DFT results

According to PBEsol, Ag8VTi5 (#65) (-2.4% biaxial strain in the (001) plane) (remark: not the ground state) has a lattice parameter a of 4.521 Å, a lattice parameter b of 20.75 Å, a length of lattice vector c of 4.699 Å, a crystallographic density D_x of 8.686 g/cm3, an average nearest-neighbor distance ⟨d_NN⟩ of 2.690 Å and a shortest Ti–neighbor distance in the first coordination shell of 2.677 Å. At the HSE03 level, Ba2Sr4N3H3 (C2/m) (+1.5% biaxial strain in the (010) plane) shows a m_e* of 0.60 m_0. According to r²SCAN, Sc4AsTe4 (C2/m) has a calculated VBM–CBM gap of 0.0 eV. At the LDA level, Co6FeNi (#65) shows a N(E) within ~0.2 eV of E_F of 1.221 states/eV per atom, a spin polarisation near the Fermi level of -58.13 % and a highest spin magnetic moment among all atomic sites of 2.421 μ_B. At the PBEsol level, Al3Mg3Ti2 (#47) shows a N(E) within ~0.2 eV of E_F of 0.487 states/eV per atom. At the LDA level, Ga2Ir2Mg (#127) (at 6 GPa) shows a N(E) within ~0.2 eV of E_F of 0.236 states/eV per atom. At the r2SCAN-L level, PdCu2Te6 (P-31m) (+1.5% biaxial strain in the (0001) plane) shows a N(E) within ~0.2 eV of E_F of 0.544 states/eV per atom. According to HSE06, NiFeZr4Sb2 (#6) has an atomic volume of 20 Å^3/atom. According to r2SCAN+D3(BJ), CClN (#107) has an atomic volume of 23 Å^3/atom. Measurements on CClN (Pmmn) find a volume of 21.63 Å³/atom (diffraction). According to r2SCAN+D3(BJ), C26H10N4Se4 (#2) (on the lattice of C26H10N4S4) (remark: doubtful) has a direction-averaged hole mass m_h (harmonic mean) of 1.530 m_0. At the r²SCAN level, tantalum pentoxide (Ta2O5) (#51) shows a lattice parameter a of 7.345 Å, a lattice parameter b of 3.848 Å, a length of lattice vector c of 6.189 Å, a crystallographic density D_x of 8.390 g/cm3 and an average nearest-neighbor distance ⟨d_NN⟩ of 1.937 Å. In experiments on Ta2O5 (rhombic), the density is 8.2 g/cm³. According to PBEsol, AlIn2Sb3 (#139) (-1.5% uniaxial strain along [110]) has a N(E) within ~0.2 eV of E_F of 0.558 states/eV per atom, a strain energy of 2.363 meV/atom and a uniaxial stress (+ tensile, − compressive) of -1.955 GPa.